Calculated properties

Crystal, Symmetry, System, Functional, Remark, Result, experiment
nickel germanide (NiGe), Pmmn, -, DFT (PBE), -, volume 13.4 A^3/atom, NiGe (Pnma): volume = 13.40 Å³/atom (diffraction)
AuIn3, C2/m, "-2.25% equibiaxial strain in (001), other strain components zero", DFT (PBEsol), doubtful, average Fermi velocity 9.795 10⁵ m/s; total energy per atom referenced to zero strain 7.524 meV atom⁻¹, -
cobalt phosphorus trisulfide (CoPS3), C2/m, -, HSE06 hybrid DFT, -, total magnetic moment per atom 0.20 μB/atom, -
LiLa4MnO8, Cmmm, -, PBE+U, -, lattice parameter along the a axis 5.405 angstrom; unit cell dimension b 12.93 angstrom; c 5.405 angstrom, -
Sr2MnCoO6, P4/mmm, -, DFT (PBEsol), -, total magnetic moment per atom 0.52 μB/atom, -
Mn2VSbSe5, -, sheet, DFT (PBE), -, total magnetic moment per atom 1.27 μB/atom, -
GeSi11, Pmm2, uniaxial [010] strain of +1%, GFN1-xTB (tight binding), -, volume 22.3 A^3/atom, -
MgPbO2, -, "atomically thin sheet, +1.5% equibiaxial in-plane strain", RPBE, -, total energy per atom referenced to zero strain 4.437 meV atom⁻¹; avg. in-plane σ2D (tension > 0) 1.182 N/m, -
Co2PtCuAl2, P-4m2, -, MACE-MPA-0 (machine-learned potential), without LO-TO splitting, highest optical phonon frequency at Γ 370 cm⁻¹, -
Ga2AlP3, P3m1, -, PBE0@PBE, -, calculated lowest direct band-gap energy E_dir 3.502 eV, -
ordered Ga0.5Al0.5As, P3m1, -, GFN1-xTB (tight binding), -, volume 22.8 A^3/atom, -
NaBiNH, R3m, -, rev-vdW-DF2, -, heat of formation 0.15 eV atom⁻¹, -
ordered Sn1.5Si0.5Pb3, R3m, -, rSCAN, doubtful: it includes the strain energy of another functional's geometry, heat of formation 0.23 eV atom⁻¹, -
NiAs-type titanium monosulfide, -, -, PET-OMat-S (machine-learned potential), -, E − E(R-3m) -112.3 meV atom⁻¹, -
NiAs-type nickel selenide, -, under 2.5 GPa pressure, DFT (PBEsol), without LO-TO splitting, highest optical phonon frequency at Γ 243 cm⁻¹, -
rutile-type iron(II) fluoride, -, applied [110]–[001] shear of +2.25%, HSE06 hybrid DFT, "doubtful: the step to a band edge, which was taken from another method's bands, may not hold here", calculated energy band gap 3.57 eV, -
ordered Zn0.875Hg0.125Se0.75Te0.25, Amm2, -, PET-OMAD-S (machine-learned potential), -, bulk modulus B 57 GPa, -
ordered Mo0.5W0.5N, P3m1, -, SevenNet-l3i5 (machine-learned potential), -, heat of formation -0.23 eV atom⁻¹, -
LiLaTe2O8, I-4, -, DFT (PBE), -, electron band mass 0.49 m₀, -
manganese telluride (MnTe), -, atomically thin sheet, DFT (PBEsol), -, mean nearest-neighbour distance 2.533 angstrom; vertical height h between the lowest and highest atoms 3.511 angstrom; lattice parameter along the a axis 3.652 angstrom; average nearest-neighbor distance at the 8-coordinate Mn site 2.558 angstrom, -
ordered TiTa0.5Nb0.5Ru2, Pmmm, -, AM05, -, density of states within about 0.2 eV of the Fermi energy 0.750 states/eV per atom, -
Au2In, I4/mmm, -, PBEsol+D3(BJ), -, heat of formation -0.19 eV atom⁻¹, -
Pb3ZrTi2O9, Pm, "+2.25% biaxial strain in the (001) plane, other dimensions held", revPBE, doubtful, directionally averaged hole effective mass (harmonic mean) 0.607 m₀, -
Pb2SnTiO6, P4/mmm, -, DFT (PBE), -, volume 13.2 A^3/atom, -
VAl, P-6m2, -, PET-OMat-S (machine-learned potential), -, minimum optical phonon frequency ω_min at the Γ point (imaginary modes negative) 195.2 cm⁻¹, -
ordered W0.5Mo0.5CO, Cm, uniaxial [010] strain of +2%, PBE+D3(BJ), -, lattice parameter along the a axis 12.46 angstrom; unit cell dimension b 2.863 angstrom; c 3.707 angstrom; mass per unit volume 8.432 g cm⁻³; mean nearest-neighbour distance 1.629 angstrom; shortest bond length from W to its first coordination sphere 2.104 angstrom, -
BaMnSb2, I4/mmm, -2.4% (001) biaxial strain, DFT (PBE), not the ground state, strain along the (001) plane normal 2.371 %, -
wurtzite AlN, P63mc, -1.6% uniaxial strain along [11-20], DFT (PBEsol), -, lattice parameter along the a axis 3.112 angstrom; c 5.000 angstrom; mass per unit volume 3.280 g cm⁻³; mean nearest-neighbour distance 1.883 angstrom; shortest bond length from N to its first coordination sphere 1.883 angstrom; d_max from N to its first coordination shell 1.902 angstrom, "unstrained AlN (P63mc): a = 3.11, c = 4.982 Å (fully relaxed); unstrained AlN (wurtzite, P63mc): density = 3.26 g/cm³ (300 K)"
Na9Ga4, Cmcm, -3% biaxial strain in the (001) plane, r2SCAN meta-GGA, -, density of states within about 0.4 eV of the Fermi energy 0.407 states/eV per atom; average in-plane stress (σxx + σyy)/2 (tensile > 0) -1.585 GPa, -
Pb3Ti2SnO9, P4mm, +1.5% biaxial strain in the (001) plane, HSE06 hybrid DFT, -, calculated energy band gap 2.91 eV, -
Ir2Pt2GeSi3, Pm, -1% biaxial strain in the (001) plane, r2SCAN meta-GGA, -, density of states within about 0.2 eV of the Fermi energy 0.135 states/eV per atom; total energy per atom referenced to zero strain 3.450 meV atom⁻¹; average in-plane stress (σxx + σyy)/2 (tensile > 0) -3.683 GPa, -
ordered W0.5Mo0.5SSe, Pm, -1.5% (001) biaxial strain, SevenNet-l3i5+D3(BJ) (machine-learned potential), -, volume 17.9 A^3/atom, -